Y4Ba3O9 in R3, point defect Sb_Y (site 3 of 4), 1 in 8; DFT (LDA); computed largest energy gap near the Fermi level 2.243 eV; computed HOMO-LUMO energy gap ΔE_HL 2.243 eV [experiment: undoped Y4Ba3O9 (R3): band gap = 5.59 eV (powder, diffuse reflectance)]
MgInAlO4 in Cm, neutral O vacancy (next to 1 Al, 1 In and 2 Mg), 28-atom cell; MS0; computed largest energy gap near the Fermi level 2.136 eV; computed HOMO-LUMO energy gap ΔE_HL 2.136 eV
GaRbSbH in P3m1, neutral point defect Ne_i, 36-atom cell; DFT-PBEsol; computed largest energy gap near the Fermi level 0.718 eV; computed HOMO-LUMO energy gap ΔE_HL 0.718 eV
HgCs2I4 in P2_1; DFT-PBEsol; computed largest energy gap near the Fermi level 1.961 eV; computed HOMO-LUMO energy gap ΔE_HL 1.961 eV
β-V2O5, point defect K_V (9-fold site), 1 in 8; DD-RSH-CAM (remark: doubtful); computed largest energy gap near the Fermi level 1.511 eV [experiment: undoped V2O5 (orthorhombic layered (Pmmn)): optical gap = 2.3 eV (single crystal, 300 K, transmission EELS)]
Cu3K2CsSb2 in R-3m; revPBE0; computed largest energy gap near the Fermi level 2.472 eV; computed HOMO-LUMO energy gap ΔE_HL 2.472 eV
LiYW2O8 in P2/c; AM05; computed largest energy gap near the Fermi level 3.702 eV; computed HOMO-LUMO energy gap ΔE_HL 3.702 eV
AlInB2N4 in Pmm2, neutral point defect V_B, 32-atom cell; DFT-HSE06; computed largest energy gap near the Fermi level 1.939 eV; total spin magnetic moment of the cell 3 μ_B; maximum local spin moment 0.529 μ_B